{"compound": "zinc-blende SiGe", "space_group": "F-43m, cubic", "system": "at 1 GPa", "method": "Tersoff (force field)", "V/N [Å³/atom]": 21.0}
{"compound": "Ti2Ni2GeSi3", "space_group": "Pm", "system": "+3% biaxial strain in the (001) plane, other dimensions held", "method": "PET-OMat-S (machine-learned potential)", "ΔE vs. the undeformed cell [meV/atom]": 20.90, "direction-averaged in-plane stress σ_ip (positive for tension) [GPa]": 7.358}
{"compound": "Na3LiS4", "space_group": "P-6m2, hexagonal", "system": "-3% uniaxial strain along [0001]", "method": "GGA-PBEsol", "remark": "doubtful", "⟨ε_∞⟩": 4.507}
{"compound": "Cd6P3As", "space_group": "R-3m, rhombohedral", "method": "GGA-PBE", "remark": "doubtful", "density of states within about 0.2 eV of the Fermi energy [states/eV per atom]": 0.128}
{"compound": "Pb5S3Te2", "space_group": "R-3m", "system": "-0.8% biaxial strain in the (0001) plane", "method": "GGA-PBEsol", "calculated E_g^dir [eV]": 0.375}
{"compound": "SrNi3Cr4O12", "space_group": "Im-3, cubic", "method": "PBE+U", "largest local spin magnetic moment μ_spin [Bohr magnetons]": 2.240}
{"compound": "BaPbTi2O6", "space_group": "P4/mmm, tetragonal", "system": "on the lattice of SrPbTi2O6", "method": "HSE03", "calculated E_g^dir [eV]": 2.454}
{"compound": "InScO3", "space_group": "P3m1, trigonal", "method": "r²SCAN", "m_e* [m0]": 0.32}
{"compound": "In2Ga3Al3N8", "space_group": "Pm, monoclinic", "system": "-3% biaxial strain in the (001) plane, other dimensions held", "method": "GGA-PBEsol", "m_e* [m0]": 0.21}
{"compound": "InAlP2", "space_group": "P3m1, trigonal", "system": "+1% biaxial strain in the (0001) plane", "method": "PBE+D3", "ΔE vs. the undeformed cell [meV/atom]": 2.186, "direction-averaged in-plane stress σ_ip (positive for tension) [GPa]": 1.510}
{"compound": "BaCaPd4P4", "space_group": "I4/mmm, tetragonal", "method": "GGA-PBEsol", "E_f [eV atom⁻¹]": -0.83}
{"compound": "Pt5Pd3Si8", "space_group": "Pm, monoclinic", "system": "at 4.5 GPa", "method": "GGA-PBEsol", "density of states within about 0.4 eV of the Fermi energy [states/eV per atom]": 0.248}
{"compound": "GaBAsSb", "space_group": "P3m1", "method": "DFT-LDA", "E_f [eV atom⁻¹]": 0.25}
{"compound": "Ga2GeSiO7", "space_group": "Cm", "method": "optB88-vdW", "remark": "doubtful", "orientationally averaged effective hole mass (harmonic average) [m0]": 2.151}
{"compound": "gamma-InSe", "space_group": "R3m, rhombohedral", "system": "-0.8% uniaxial strain along [11-20]", "experimental value": "unstrained InSe (R3m): band gap 1.35 eV (at an unstated temperature, from exciton peaks in transmission)", "method": "HSE06+D3(BJ)-ATM", "calculated band gap [eV]": 1.06}
{"compound": "ZrMoS4", "space_group": "P-6m2, hexagonal", "system": "+3% biaxial strain in the (0001) plane", "method": "GFN1-xTB (tight binding)", "remark": "doubtful: it relaxed to a cell whose proportions differ from the given one's by over 8%", "V/N [Å³/atom]": 20.4}
{"compound": "CdZnV2S7", "space_group": "C2, monoclinic", "method": "GGA-PBE", "remark": "doubtful", "orientationally averaged effective hole mass (harmonic average) [m0]": 1.086}
{"compound": "CdZn4Te5", "space_group": "I-4m2, tetragonal", "system": "+1% biaxial strain in the (001) plane", "method": "GGA-PBE", "length of lattice vector a [Å]": 4.475, "lattice parameter c [Å]": 31.03, "volumetric mass density [g/cc]": 5.408, "mean distance to the closest neighbouring atom [Å]": 2.708, "minimum first-shell coordination distance d_min of Te [Å]": 2.690, "first-shell Te bond distance (max.) [Å]": 2.843}
{"compound": "Pt3PdGeSi3", "space_group": "Pm", "system": "-1% biaxial strain in the (100) plane", "method": "GGA-PBE", "first-shell Ge bond distance (max.) [Å]": 2.930, "strain along the (100) plane normal [%]": 1.047}
{"compound": "HfZrTi2W8", "space_group": "P3m1, trigonal", "system": "+2.4% biaxial strain in the (0001) plane", "method": "PET-MAD-S 1.6 (machine-learned potential)", "V/N [Å³/atom]": 18.3}
{"compound": "sellaite (MgF2)", "experimental value": "volume 10.87 Å³/atom (diffraction)", "method": "SevenNet-0 (machine-learned potential)", "V/N [Å³/atom]": 11.3}
{"compound": "RuCo2Ni2Si10", "space_group": "R-3m, rhombohedral", "system": "-2% biaxial strain in the (0001) plane", "method": "GGA-PBE", "length of lattice vector a [Å]": 3.726, "lattice parameter c [Å]": 48.89, "volumetric mass density [g/cc]": 5.230, "mean distance to the closest neighbouring atom [Å]": 2.297, "minimum first-shell coordination distance d_min of Ni [Å]": 2.288, "first-shell Ni bond distance (max.) [Å]": 2.412}
{"compound": "InGa2As2Sb", "space_group": "P3m1, trigonal", "system": "+2.4% uniaxial strain along [1-100], other dimensions held", "method": "PBE+D3(BJ)", "calculated band gap [eV]": 0.00}
{"compound": "GeSi3O8", "space_group": "P2/m, monoclinic", "system": "-2.4% uniaxial strain along [100], other dimensions held", "method": "PET-OMat-S (machine-learned potential)", "ΔE vs. the undeformed cell [meV/atom]": 5.702, "stress along the uniaxial loading direction (positive for tension) [GPa]": -9.237}
{"compound": "Al4PbSi", "space_group": "R3m, rhombohedral", "method": "GGA-PBEsol", "E_f [eV atom⁻¹]": 0.26}
{"compound": "Ni2B", "space_group": "I4/mcm, tetragonal", "experimental value": "volume 8.82 Å³/atom (diffraction)", "method": "DFT-LDA", "V/N [Å³/atom]": 8.2}
{"compound": "HgZnSeTe", "space_group": "R3m, rhombohedral", "system": "-3% biaxial strain in the (10-10) plane", "method": "GGA-PBEsol", "lattice parameter c [Å]": 20.70, "volumetric mass density [g/cc]": 7.118, "mean distance to the closest neighbouring atom [Å]": 2.559, "minimum first-shell coordination distance d_min of Se [Å]": 2.520, "first-shell Se bond distance (max.) [Å]": 2.604, "strain along the (10-10) plane normal [%]": 3.352}
{"compound": "scheelite HfGeO4", "system": "+2.25% uniaxial strain along [110], other dimensions held", "method": "SevenNet-0 (machine-learned potential)", "remark": "without LO-TO splitting", "ω_max(Γ) [1/cm]": 706}
{"compound": "CdMgCl4", "space_group": "I-4", "method": "GGA-PBEsol", "volumetric mass density [g/cc]": 2.644, "mean distance to the closest neighbouring atom [Å]": 2.368, "length of lattice vector a [Å]": 5.636, "lattice parameter c [Å]": 11.01, "average of the 4 shortest interatomic distances from the Mg site [Å]": 2.349}
{"compound": "Zr3HfO8", "space_group": "Amm2, orthorhombic", "method": "MACE-MPA-0+D3(BJ) (machine-learned potential)", "E_f [eV atom⁻¹]": -3.61}
{"compound": "Fe2Mn3O8", "space_group": "Cmce, orthorhombic", "method": "PBE+U", "length of lattice vector a [Å]": 6.017, "lattice parameter b [Å]": 11.78, "lattice parameter c [Å]": 8.208}
{"compound": "Pb3Zr2TiO9", "space_group": "Pm, monoclinic", "system": "+1.6% biaxial strain in the (010) plane", "method": "GGA-PBEsol", "V/N [Å³/atom]": 14.1}